Formula, Symmetry, Case, observed, Method, Remark, Result
Cu₇Si, Fm3̄m, -, -, r²SCAN+SOC, -, cell volume per atom 12 Å3/atom
GaS, R-3m, +3.38% shear strain between [1-100] and [0001], "GaS (3-layer polytype, R-3m): band gap = 2.55 eV (film, room-temperature photoluminescence)", HSE06+D3(BJ), -, computed smallest direct gap 2.611 eV
Ti4ZrRh, P4/mmm, -, -, r²SCAN, -, formation energy per atom -0.3 eV per atom
Cu2CdSnTe4, I-42m, +1.6% uniaxial strain along [001], "unstrained Cu2CdSnTe4 (I-42m): highest zone-centre phonon = 196 cm⁻¹ (powder, Raman)", BEEF-vdW, without LO-TO splitting, top zone-centre optical mode 171 1/cm
TiNbVBi, I4/mmm, -1% biaxial strain in the (100) plane, -, PET-OMAD-S (machine-learned potential), -, cell volume per atom 18 Å3/atom
AgCu₅, P4/mmm, pressurized to 20 GPa, -, HSE06, -, cell volume per atom 11 Å3/atom
Mo₃Ru₄Al, Cmmm, -, -, PBEsol, -, formation energy per atom -0.2 eV per atom
LaY4Si2O12, C2/m, -, -, WC, doubtful: it includes the strain energy of another functional's geometry, formation energy per atom -3.4 eV per atom
TiHf₂O₆, P3̄1m, -, -, TM, -, formation energy per atom -3.3 eV per atom
CsKCdS2, P3m1, -, -, LDA (VWN), -, computed smallest direct gap 0.732 eV
ZrSnPt₃Se₁₀, P3m1, pressurized to 1.5 GPa, -, r²SCAN+D3(BJ), without LO-TO splitting, top zone-centre optical mode 271 1/cm
PNO₂Br₆, C2/m, -, -, rVV10, -, cell volume per atom 25 Å3/atom
Lu2SbTe, R3m, -, -, mBEEF, doubtful: the cell isn't fully relaxed, formation energy per atom -1.1 eV per atom
MgCu2SnS4, I-42m, -, band gap = 1.6 eV, PBEsol, -, computed band-gap energy 0.3 eV
Ga₅AlPSb₅, P3m1, -, -, PET-OMat-S (machine-learned potential), without LO-TO splitting, top zone-centre optical mode 322 1/cm
fluorite-type AuIn₂, -, +0.5% (110) biaxial strain, "unstrained AuIn2 (Fm-3m): band gap = 0 eV (a metal, no gap)", HSE06, -, computed band-gap energy 0.0 eV